Computed values

La2Zr2O7 in Fd-3m, +2% biaxial strain in the (001) plane; CHGNet 0.3.0 (machine-learned potential); average volume per atom: 15.0 Å^3/atom [measured: unstrained La2Zr2O7 (Fd-3m): volume = 14.35 Å³/atom (diffraction)]
monoclinic Zr2NiGeSi in C2/m, ε_biax = -2.4% in the (001) plane; HSE06; average volume per atom: 15.8 Å^3/atom
tetragonal La-Co-Pb compound LaCoPb6 in P4/mmm; r2SCAN+rVV10; average volume per atom: 28.9 Å^3/atom
AgC5N6H3 in P21/c; PBEsol; average volume per atom: 10.8 Å^3/atom [measured: volume = 10.72 Å³/atom (273 K, diffraction)]
monoclinic La-Hg-Sn compound La3Hg2Sn4 in C2/m; PET-OMAD-S (machine-learned potential); average volume per atom: 28.5 Å^3/atom
NpMn2 in Fd-3m; PBEsol (remark: doubtful: the run may have ended in a false, metastable or unconverged electronic or spin state); average volume per atom: 13.2 Å^3/atom
fcc Pd, ε_biax = +1.5% in the (111) plane; GFN1-xTB (tight binding); average volume per atom: 15.9 Å^3/atom [measured: unstrained Pd (Fm-3m): volume = 14.71 Å³/atom (diffraction)]
monoclinic Mn-Rh-Pt compound MnRh2Pt6 in C2/m; PBEsol (remark: not the ground state); average volume per atom: 14.4 Å^3/atom
triclinic C28H12F4N4O2S2 in P-1, at 1 GPa; HSE06+D3; average volume per atom: 10.6 Å^3/atom [measured: C28H12F4N4O2S2 (P-1) at ambient pressure: volume = 11.58 Å³/atom (298 K, diffraction)]
Y3AlO6 in R3, at 3 GPa; PBEsol; average volume per atom: 12.2 Å^3/atom
anti-La2O3-type Mg3N2, ε_biax = +3% in the (11-20) plane; PBEsol; average volume per atom: 12.0 Å^3/atom
K2PbF2I4 in I4/mmm; PBEsol; average volume per atom: 34.1 Å^3/atom
hexagonal lanthanum copper zirconium sulfide (La3CuZrS7) in P6_3, ε_biax = -2.4% in the (10-10) plane; PBEsol; average volume per atom: 22.3 Å^3/atom
YTaGe in P4/nmm; PET-MAD-S 1.6 (machine-learned potential); average volume per atom: 21.3 Å^3/atom
tetragonal zinc lead selenide (Zn2PbSe4) in I-4; MACE-MPA-0 (machine-learned potential); average volume per atom: 27.3 Å^3/atom
pyrite-type RuSe2; rev-vdW-DF2; average volume per atom: 17.8 Å^3/atom [measured: volume = 17.41 Å³/atom (diffraction)]
rhombohedral ordered In0.5Ga0.5N in R3m; PBEsol; average volume per atom: 13.4 Å^3/atom
monoclinic FrNa2LiCu2P2 in C2/m, at 4 GPa; PBEsol; average volume per atom: 20.0 Å^3/atom
A15 Mo3Al; PBEsol; average volume per atom: 14.9 Å^3/atom
C14 PuOs2; LDA; average volume per atom: 16.9 Å^3/atom [measured: PuOs2 (Fd-3m): volume = 17.79 Å³/atom (diffraction)]
tetragonal Ta-Mo-Ru-Co compound TaMo3Ru10Co2 in I4/mmm, at 2.5 GPa; r²SCAN; average volume per atom: 13.6 Å^3/atom
orthorhombic ordered Ta0.5Nb0.5RuCu2 in Pmm2; MACE-MPA-0 (machine-learned potential); average volume per atom: 13.9 Å^3/atom
hexagonal Y-Co-Sn compound Y3Co2Sn4 in P-6; r²SCAN; average volume per atom: 21.5 Å^3/atom
Li3TaO4 in Pmn21, at 7.5 GPa; r²SCAN; average volume per atom: 9.8 Å^3/atom [measured: Li3TaO4 (C2/c) at ambient pressure: volume = 9.39 Å³/atom (diffraction)]